Simulation summary

[PET-OMat-S+D3(BJ) (machine-learned potential)] AuP3Si2 [Imm2]: bulk modulus = 102 GPa
[DFT (r2SCAN)] Hg3SSeTe [P21]: calculated band gap = 0.00 eV
[DFT (r2SCAN)] LiPtH [P4/mmm]: density = 11.07 g/cm³, mean distance to the nearest neighbour = 1.967 Å, lattice constant a = 2.775 Å, lattice constant c = 3.956 Å, mean distance from the Pt site to its 4 nearest neighbours = 1.962 Å
[HSEsol] AuGe4Ni4PdRh2 [I4mm], biaxial ε_∥ = +1.6%, (001) plane: density of states within about 0.4 eV of the Fermi level = 0.197 states/eV per atom, energy relative to the unstrained cell = 6.056 meV/atom, mean in-plane stress, positive in tension = 4.485 GPa
[DFT (PBEsol)] C3MoTiW [P-6]: volume = 10.3 Å³/atom
[rev-vdW-DF2] Ba4CdZn [Cmmm]: volume = 44.8 Å³/atom
[hybrid DFT (HSE06)] MgCd4O5 [I4/m], -1% biaxial strain in the (100) plane: lattice constant c = 4.574 Å, density = 7.513 g/cm³, mean distance to the nearest neighbour = 2.216 Å, shortest distance from O to its first shell of neighbours = 2.141 Å, longest distance from O to its first shell of neighbours = 2.504 Å, strain normal to the (100) plane = 1.079 %
[HSE03+SOC] CaIrTi [P4/nmm]: calculated band gap = 0.00 eV
[DFT (r2SCAN)] GaO3Sn [P-31m] (remark: doubtful): lattice thermal conductivity along the c axis at 300 K = 17.13 W/(m K)
[DD-RSH-CAM] α-PbO2-type O2Sn [Pbcn]: calculated band gap = 4.46 eV; vs measured: O2Sn (Pbcn): band gap 3.74 eV (film, optical transmission)
[hybrid DFT (HSE06)] N2TaY [P63/mmc]: volume = 11.9 Å³/atom
[rMGGAC] Al5As3Bi3In [P3m1]: calculated band gap = 0.65 eV
[SevenNet-0 (machine-learned potential)] Al5Co4Ta [P4/mmm]: volume = 12.7 Å³/atom
[DFT (PBEsol)] AuClO2Sr2 [R-3m]: mean electron effective mass = 0.61 m_e
[HISS] Zr3AlC [Pm-3m]: density of states within about 0.2 eV of the Fermi level = 0.343 states/eV per atom, shear modulus (Hill average) = 97.97 GPa, Young's modulus (Hill average) = 242.3 GPa, elastic constant C11 = 317.0 GPa, elastic constant C12 = 71.57 GPa, elastic constant C44 = 84.23 GPa
[HSE06+D3] BrI2In [P-1]: calculated band gap = 3.09 eV
[DFT (PBEsol)] GeNTi2 [P63/mmc]: lowest optical phonon at the zone centre (negative if imaginary) = 97.84 cm⁻¹
[DFT (PBEsol)] Sr4GeS5 [I4/mmm]: elastic constant C13 = 18.59 GPa, elastic constant C33 = 127.8 GPa, elastic constant C44 = 23.18 GPa, Poisson's ratio (Hill average) = 0.245, longitudinal speed of sound in a polycrystal = 5.140 km/s, transverse speed of sound in a polycrystal = 2.987 km/s
[PBEsol+SOC] BaCdO6RuSr [Cm] (remark: doubtful: it includes the strain energy of another functional's geometry): energy of mixing from Sr2RuCdO6 and Ba2RuCdO6 in the C2/m structure = 4.771 meV/atom
[MACE-MPA-0 (machine-learned potential)] CdO4Zn3 [P-4m2]: volume = 13.4 Å³/atom
[DFT (LDA)] ScNbO4 [C2/m]: mean electron effective mass = 0.96 m_e
[r²SCAN+D3(BJ)] O6PtSrTe [P312], biaxial ε_∥ = -1.5%, (0001) plane (remark: without LO-TO splitting): highest zone-center phonon frequency = 689 cm-1
[DFT (r2SCAN)] BrCsF2 [P63/mmc]: volume = 31.1 Å³/atom
[GW (G0W0@HSE06)] BiNbO4 [P2/c], fixed InNbO4 cell: calculated band gap = 3.39 eV; vs measured: unstrained BiNbO4 (phase not stated): band gap 3.5 eV
[r²SCAN+D4] CdO5Sr4 [I4/mmm]: lowest optical phonon at the zone centre (negative if imaginary) = -50.45 cm⁻¹, mean electronic relative permittivity = 3.940, long-wavelength refractive index (mean over directions) = 1.985, birefringence (extraordinary less ordinary index) = -0.007
[DFT (PBEsol)] ZrPdAg2 [I4/mmm]: calculated band gap = 0.00 eV
[DFT (PBEsol)] GeNiZr half-Heusler, biaxial ε_∥ = +3%, (001) plane (remark: without LO-TO splitting): highest zone-center phonon frequency = 245 cm-1
[hybrid DFT (HSE06)] AlCuLa [P-62m]: calculated band gap = 0.00 eV
[DFT (PBEsol)] GaMgPt2 [P4/mmm]: formation energy = -0.77 eV/atom
[hybrid DFT (HSE06)] stannite CdCu2S4Sn: calculated smallest direct gap = 1.193 eV; vs measured: band gap 1.4 eV (tetragonal)
[PBEsol+D3(BJ)] As2Ba4Bi2InTl3 [Cm]: calculated band gap = 0.79 eV
[DFT (PBEsol)] S5Sn4 [I4/m]: density of states within about 0.2 eV of the Fermi level = 0.420 states/eV per atom, shear modulus (Hill average) = 21.33 GPa, Young's modulus (Hill average) = 56.43 GPa, elastic constant C11 = 95.68 GPa, elastic constant C12 = 31.37 GPa, elastic constant C13 = 28.56 GPa